GGA-PBEsol run on rutile chromium dioxide, under uniaxial strain of +1.5% in the [001] direction finished: ⟨ε_⊥⟩ = -0.490 %
GGA-PBE run on lead(II) oxide (PbO), 2D form, +0.75% equibiaxial in-plane strain finished: nearest-neighbor distance averaged over all atoms = 2.359 Å, thickness d from the bottommost to the topmost atom = 2.373 Å, shortest center-to-vertex distance in the Pb coordination polyhedron = 2.359 Å, longest Pb–X distance (X = first-shell neighbor) = 2.359 Å
r²SCAN run on Zn2SSe (space group P3m1, trigonal), (11-20) biaxial strain, ε = +3% finished: V/N = 22 Å³/atom
r²SCAN+rVV10 run on MgCdHgTe3 (space group P3m1, trigonal) finished: V/N = 34 Å³/atom
rev-vdW-DF2 run on GeBi2Sb2S7 (space group P-3m1, trigonal) finished: direction-averaged hole mass m_h (harmonic mean) = 0.386 m_e
r²SCAN run on Mo3Cr3Si2 (space group R32, rhombohedral), under uniaxial strain of +3% in the [0001] direction finished: computed energy gap = 0.0 eV
GGA-PBE run on beta-quartz germanium dioxide, 6 GPa finished: computed minimum direct energy gap = 3.486 eV; vs lab value: GeO2 (rutile, P42/mnm) at ambient pressure: band gap = 4.68 eV (10 K, optical absorption)
MACE-MPA-0 (machine-learned potential) run on ScFe4AlN2 (space group P-6m2, hexagonal) (remark: not the ground state; without LO-TO splitting) finished: ω_max(Γ) = 444 cm^-1